DFT (PBE) gives yttrium scandium gallium nitride (YSc2GaN4) in No. 160 an elastic constant C13 of 86.98 GPa, an elastic constant C33 of 375.2 GPa, an elastic constant C44 of 80.37 GPa, a ν_VRH of 0.297, a longitudinal wave speed c_L in a polycrystal of 7.488 km s⁻¹ and a shear sound speed (polycrystalline) of 4.024 km s⁻¹. rSCAN predicts that CdMnSe2 in R3m (remark: not the ground state) has a largest local magnetic moment (spin contribution) of 4.354 μ_B. PBE+D3(BJ) predicts that hafnium zirconium selenide (HfZr3Se8) in No. 164 ((0001)-plane biaxial strain: +1.6%, cell clamped out of plane) has an energy difference ΔE with respect to the unstrained lattice of 5.222 meV atom⁻¹ and an avg. in-plane stress (+ = tension) of 2.079 GPa. DFT (PBE) predicts that RbZn4As3 in P4/mmm (-1.5% biaxial strain in the (001) plane) has a lattice strain perpendicular to the (001) planes of 1.223 %. PW91 predicts that LuScSi2O7 in No. 5 (external pressure of 8 GPa) has an electron band mass of 2.09 m0. DFT (PBE) gives wurtzite cadmium selenide in No. 186 a volume of 29.8 A^3/atom. Experiment gives it a volume of 28.05 Å³/atom (diffraction). DFT (PBEsol) predicts that the Pd-Pt compound PdPt in No. 164 has a computed bandgap energy of 0.00 eV. DFT (PBE) predicts that K4SbNbO6 in P3 (remark: doubtful) has an orientationally averaged effective hole mass (harmonic average) of 6.628 m0. DFT (PBE) predicts that zinc metatitanate in No. 12 has an electron band mass of 1.45 m0. DFT (PBEsol) gives the Mn-Fe-Ni compound MnFeNi2 in No. 47 ((001)-plane biaxial strain: -3.6%, cell clamped out of plane) a ⟨d_NN⟩ of 2.387 Å, a distance from manganese to the closest atom in its first coordination shell of 2.387 Å and a maximum distance from Mn to its first-shell neighbors of 2.474 Å. SevenNet-l3i5 (machine-learned potential) predicts that ScLaBiAlO6 in No. 146 has a formation energy per atom of -2.80 eV/atom. WC predicts that lead germanide (Pb5Ge11) in No. 156 (remark: doubtful: it includes the strain energy of another functional's geometry) has a formation energy per atom of 0.24 eV/atom.